Simulation summary

fairfieldite (Ca2Mn(PO4)2·2H2O)
functional: r2SCAN+U
remark: without LO-TO splitting
top zone-centre optical mode: 3244 1/cm

C6H4Cl2MnN2 (space group #14)
functional: r2SCAN+rVV10
remark: without LO-TO splitting
top zone-centre optical mode: 3220 1/cm

Ba2CePtO6 (space group #225)
functional: r²SCAN
remark: without LO-TO splitting
top zone-centre optical mode: 722 1/cm

SmCu3Fe4O12 (space group #204)
functional: r2SCAN+U
remark: without LO-TO splitting
top zone-centre optical mode: 602 1/cm

monoclinic dieuropium trioxide
functional: r²SCAN
remark: without LO-TO splitting
top zone-centre optical mode: 511 1/cm
observed: highest zone-centre phonon = 579 cm⁻¹ (single crystal, Raman scattering)

KGaPH (space group #156)
functional: r²SCAN
remark: without LO-TO splitting
top zone-centre optical mode: 1619 1/cm

MgPt5As (space group #123)
functional: r²SCAN
remark: without LO-TO splitting
top zone-centre optical mode: 268 1/cm

AgCuAl2Te4 (space group #121)
functional: r2SCAN+rVV10
remark: without LO-TO splitting
top zone-centre optical mode: 343 1/cm